Calculated properties

Q: What does DFT-PBEsol give for GeO2 (C2)?
A: The atomic volume is 19.7 Å^3/atom.
When GeO2 (P42/mnm) is measured, the volume is 9.26 Å³/atom (diffraction).

Q: What does DFT-PBEsol give for cubic AgCo (Pm-3m)?
A: The atomic volume is 13.8 Å^3/atom.

Q: What does PBE+U give for monoclinic BST50 (Pm) (at 2 GPa) (remark: doubtful)?
A: The atomic volume is 12.6 Å^3/atom.

Q: What does DFT-PBEsol give for monoclinic GeSi5N8 (Pm) ([001] axis strained uniaxially by +2.4%)?
A: The atomic volume is 10.9 Å^3/atom.

Q: What does DFT-PBE give for PtGe (F-43m)?
A: The atomic volume is 22.3 Å^3/atom.
In experiments on PtGe (Pnma), the volume is 16.14 Å³/atom (diffraction).

Task: estimate the DFT-PBE result for ZrCSi (Fdd2) (at 1.5 GPa).
Answer: atomic volume 14.2 Å^3/atom

Q: What does DFT-PBE give for rhombohedral In4BAsSb4 (R3m)?
A: The atomic volume is 31.4 Å^3/atom.

Q: What does PET-MAD-S 1.6 (machine-learned potential) give for osbornite (titanium nitride) ([111] axis strained uniaxially by +0.75%)?
A: The atomic volume is 9.6 Å^3/atom.
In experiments on unstrained TiN (Fm-3m), the volume is 9.49 Å³/atom (diffraction).

Q: What does vdW-DF-cx give for hexagonal MoW3S8 (P-6m2)?
A: The atomic volume is 17.7 Å^3/atom.

Task: estimate the DFT (LDA) result for Bi2Te (P-3m1).
Answer: atomic volume 33.0 Å^3/atom

Q: What does DFT (r2SCAN) give for tetragonal strontium magnesium tungstate (P4/mbm)?
A: The atomic volume is 12.7 Å^3/atom.

Q: What does rev-vdW-DF2 give for hexagonal GST-147 (P-3m1) ((0001) plane strained biaxially by +1.5%)?
A: The atomic volume is 32.0 Å^3/atom.

Task: estimate the rVV10 result for InBSb2 (P3m1).
Answer: atomic volume 26.9 Å^3/atom

Q: What does PET-OMat-S (machine-learned potential) give for tetragonal Al6WNb (P4/mmm) (at 4 GPa)?
A: The atomic volume is 15.1 Å^3/atom.

Q: What does DFT-PBE give for tetragonal indium monoselenide (I4/mcm)?
A: The atomic volume is 29.0 Å^3/atom.

Task: estimate the DFT-PBEsol result for cubic perovskite strontium ferrate(IV) (Pm-3m).
Answer: atomic volume 10.9 Å^3/atom

Task: estimate the DFT-PBEsol result for beta-magnesium hydride (Pa-3).
Answer: atomic volume 9.1 Å^3/atom
In the lab, MgH2 (P42/mnm) shows a volume of 10.27 Å³/atom (diffraction).

Task: estimate the rev-vdW-DF2 result for trigonal Ti2SeTe3 (P3m1).
Answer: atomic volume 26.0 Å^3/atom

Task: estimate the DFT-PBEsol result for rhombohedral Ga2PSb (R3m).
Answer: atomic volume 24.2 Å^3/atom

Q: What does PBE+D3 give for trigonal Ge4S7Se (P3m1) ((0001) plane strained biaxially by +3%)?
A: The atomic volume is 21.0 Å^3/atom.

Q: What does DFT-PBE give for zinc-blende GaSb (F-43m) (+1.6% uniaxial strain along [001])?
A: The atomic volume is 30.5 Å^3/atom.

Task: estimate the SevenNet-0 (machine-learned potential) result for MnFe2Co (C2/m) (-1.2% uniaxial strain along [100]) (remark: doubtful: it relaxed to a cell whose proportions differ from the given one's by over 8%).
Answer: atomic volume 10.9 Å^3/atom

Q: What does DFT-PBE give for rhombohedral GaAlSc2O6 (R3)?
A: The atomic volume is 10.7 Å^3/atom.

Q: What does PBEsol+D3 give for MgZnO2 (I41/amd) (+1% uniaxial strain along [100])?
A: The atomic volume is 9.5 Å^3/atom.

Q: What does DFT-PBE give for monoclinic lutetium tantalate (P2/c)?
A: The atomic volume is 12.6 Å^3/atom.
Experiment gives it a volume of 11.92 Å³/atom (diffraction).

Task: estimate the DFT (LDA) result for beta-gallium(II) sulfide (P6_3/mmc) ((0001) plane strained biaxially by +4.5%).
Answer: atomic volume 21.9 Å^3/atom
When unstrained GaS (P63/mmc) is measured, the volume is 21.57 Å³/atom (diffraction).

Q: What does DFT-PBE give for cubic perovskite potassium nickel trifluoride ((001) plane strained biaxially by -0.75%) (remark: not the ground state)?
A: The atomic volume is 13.3 Å^3/atom.

Q: What does MACE-MPA-0 (machine-learned potential) give for tetragonal IrHfCaSrO6 (I-4) ([100] axis strained uniaxially by +1.5%)?
A: The atomic volume is 13.0 Å^3/atom.

Q: What does DFT-PBE give for monoclinic AlGa2As3 (Cm)?
A: The atomic volume is 23.8 Å^3/atom.

Q: What does vdW-DF-cx give for CrRuO3 (R3c) (remark: not the ground state)?
A: The atomic volume is 9.8 Å^3/atom.

Q: What does PET-OMAD-S (machine-learned potential) give for Ta2Hf2CN3 (P-6m2)?
A: The atomic volume is 11.2 Å^3/atom.

Q: What does PBE+D3(BJ) give for Pt4SSe4Te3 (P3m1) (-0.75% biaxial strain in the (0001) plane)?
A: The atomic volume is 20.8 Å^3/atom.